DFT results

crystal  space group  system  theory  result  experiment
tetragonal Mn₃Ga  -  uniaxial strain ε = +1% along [001]  r²SCAN+rVV10  DOS within ~0.2 eV of EF 0.522 states/eV per atom; average electron speed at the Fermi level 3.444 10⁵ m/s; spin polarization near the Fermi level -67.46 %; largest on-site spin moment 3.737 μ_B; strain energy Es 0.479 meV per atom; uniaxial stress σ (positive in tension) 1.243 GPa  unstrained Mn3Ga (I4/mmm): ordered moment 3 μB (powder, for Mn, neutron diffraction)
tetragonal VRhCoZn  No. 119  pressurized to 20 GPa  DFT (r2SCAN)  DOS within ~0.2 eV of EF 0.434 states/eV per atom; average electron speed at the Fermi level 4.239 10⁵ m/s  -